{"formula": "α-germanium(II) selenide", "xc": "HSE", "calculated smallest direct band-gap energy Eg,dir [eV]": 1.36, "lab value": "smallest direct gap = 1.15 eV (single crystal, room-temperature absorption)"}
{"formula": "Ag2CdSnTe4", "sg": "I-4", "xc": "HSE", "calculated smallest direct band-gap energy Eg,dir [eV]": 0.75}
{"formula": "Sr3SbBr3", "sg": "Pm-3m", "xc": "HSE", "calculated smallest direct band-gap energy Eg,dir [eV]": 2.24}
{"formula": "Dy2O2IBr", "sg": "P4mm", "xc": "HSE", "remark": "4f levels left out", "calculated smallest direct band-gap energy Eg,dir [eV]": 4.68}
{"formula": "Cu2HgSnSe3S", "sg": "Cm", "xc": "HSE", "calculated smallest direct band-gap energy Eg,dir [eV]": 0.47, "density ρ [g/cc]": 6.17, "ΔE vs. competing phases [meV/atom]": 3}
{"formula": "Bi3GaO6", "sg": "Cmc21", "xc": "r²SCANh", "calculated smallest direct band-gap energy Eg,dir [eV]": 3.97, "calculated band gap with SOC [eV]": 3.08, "density ρ [g/cc]": 8.52, "ΔE vs. competing phases [meV/atom]": 69}
{"formula": "GaAl2P3", "sg": "Imm2", "xc": "HSE", "calculated smallest direct band-gap energy Eg,dir [eV]": 2.60, "calculated band gap with SOC [eV]": 2.25, "density ρ [g/cc]": 2.93, "ΔE vs. competing phases [meV/atom]": 3}
{"formula": "KTbZnTe3", "sg": "Cmcm", "xc": "HSE", "remark": "4f levels left out", "calculated smallest direct band-gap energy Eg,dir [eV]": 2.08}
{"formula": "Mg3Nb6O11", "sg": "P-3m1", "xc": "HSE", "calculated smallest direct band-gap energy Eg,dir [eV]": 1.69}
{"formula": "In2TeS4", "sg": "I4/m", "xc": "HSEsol", "calculated smallest direct band-gap energy Eg,dir [eV]": 2.68, "density ρ [g/cc]": 4.51, "ΔE vs. competing phases [meV/atom]": 50}
{"formula": "TlAgTe3", "sg": "C2/c", "xc": "HSE", "calculated smallest direct band-gap energy Eg,dir [eV]": 1.30}
{"formula": "MnFeGaO4", "sg": "Imma", "xc": "r²SCAN+U", "calculated smallest direct band-gap energy Eg,dir [eV]": 1.50, "calculated band gap with SOC [eV]": 1.49}
{"formula": "PbIn2O5", "sg": "Cmcm", "xc": "HSE", "calculated smallest direct band-gap energy Eg,dir [eV]": 1.73}
{"formula": "HgZn3Te4", "sg": "Pmn21", "xc": "HSE", "calculated smallest direct band-gap energy Eg,dir [eV]": 1.57, "calculated band gap with SOC [eV]": 1.28}
{"formula": "hafnium(IV) oxide", "sg": "Pbcn", "xc": "HSE", "calculated smallest direct band-gap energy Eg,dir [eV]": 6.50, "calculated band gap with SOC [eV]": 6.47, "lab value": "HfO2 (monoclinic, P21/c): band gap = 5.8 eV; HfO2 (phase not stated): smallest direct gap = 5.9 eV"}
{"formula": "Ag2S3", "sg": "Fdd2", "xc": "HSEsol", "calculated smallest direct band-gap energy Eg,dir [eV]": 1.97, "calculated band gap with SOC [eV]": 1.93, "density ρ [g/cc]": 4.48, "ΔE vs. competing phases [meV/atom]": 56}
{"formula": "Cd4OS3", "sg": "Pmn21", "xc": "HSE", "calculated smallest direct band-gap energy Eg,dir [eV]": 1.77}
{"formula": "orthorhombic LaInO3", "sg": "Pnma", "xc": "HSE", "calculated smallest direct band-gap energy Eg,dir [eV]": 4.31}
{"formula": "Sb2TeSe2", "sg": "R3m", "xc": "HSE06+D3", "calculated smallest direct band-gap energy Eg,dir [eV]": 0.47, "calculated band gap with SOC [eV]": 0.00, "density ρ [g/cc]": 6.53, "ΔE vs. competing phases [meV/atom]": 7}
{"formula": "Sr2ThO4", "sg": "Pbam", "xc": "HSE", "calculated smallest direct band-gap energy Eg,dir [eV]": 4.99}
{"formula": "Ba3SrNb2O9", "sg": "P63/m", "xc": "HSE", "calculated smallest direct band-gap energy Eg,dir [eV]": 5.34, "calculated band gap with SOC [eV]": 5.31, "density ρ [g/cc]": 5.57, "ΔE vs. competing phases [meV/atom]": -24}
{"formula": "Ga2GeSe", "sg": "I-42d", "xc": "HSEsol", "calculated smallest direct band-gap energy Eg,dir [eV]": 1.23, "calculated band gap with SOC [eV]": 1.12, "density ρ [g/cc]": 5.20, "ΔE vs. competing phases [meV/atom]": 1}
{"formula": "Ba3Sc2F12", "sg": "P4/mbm", "xc": "r²SCAN", "calculated smallest direct band-gap energy Eg,dir [eV]": 6.85}
{"formula": "Li2Mg3Si2", "sg": "P42mc", "xc": "r²SCANh", "calculated smallest direct band-gap energy Eg,dir [eV]": 0.84, "density ρ [g/cc]": 1.85, "ΔE vs. competing phases [meV/atom]": 20}
{"formula": "cadmium silicon diphosphide", "sg": "I-42d", "xc": "HSE", "calculated smallest direct band-gap energy Eg,dir [eV]": 2.01, "lab value": "smallest direct gap = 2.65 eV (chalcopyrite, 293 K, thermoreflectance)"}
{"formula": "Ag2ZnSiSe4", "sg": "I-4", "xc": "HSE", "calculated smallest direct band-gap energy Eg,dir [eV]": 1.98, "calculated band gap with SOC [eV]": 1.92}
{"formula": "Ba3Lu4O9", "sg": "R3", "xc": "HSE", "calculated smallest direct band-gap energy Eg,dir [eV]": 5.07, "calculated band gap with SOC [eV]": 5.04, "density ρ [g/cc]": 8.03, "ΔE vs. competing phases [meV/atom]": -9, "lab value": "band gap = 5.64 eV (powder, diffuse reflectance)"}
{"formula": "sodium ozonide", "sg": "Imm2", "xc": "r²SCAN+U", "calculated smallest direct band-gap energy Eg,dir [eV]": 1.78}
{"formula": "scheelite zirconium orthogermanate", "xc": "HSE", "calculated smallest direct band-gap energy Eg,dir [eV]": 5.98, "density ρ [g/cc]": 6.07, "ΔE vs. competing phases [meV/atom]": -15}
{"formula": "K3BiO3", "sg": "P213", "xc": "HSE", "calculated smallest direct band-gap energy Eg,dir [eV]": 4.57}
{"formula": "Sn3WO6", "sg": "R-3", "xc": "HSE", "calculated smallest direct band-gap energy Eg,dir [eV]": 1.65, "calculated band gap with SOC [eV]": 1.15, "density ρ [g/cc]": 7.06, "ΔE vs. competing phases [meV/atom]": 141}
{"formula": "CuCd2InS4", "sg": "I-42m", "xc": "HSE", "calculated smallest direct band-gap energy Eg,dir [eV]": 1.46}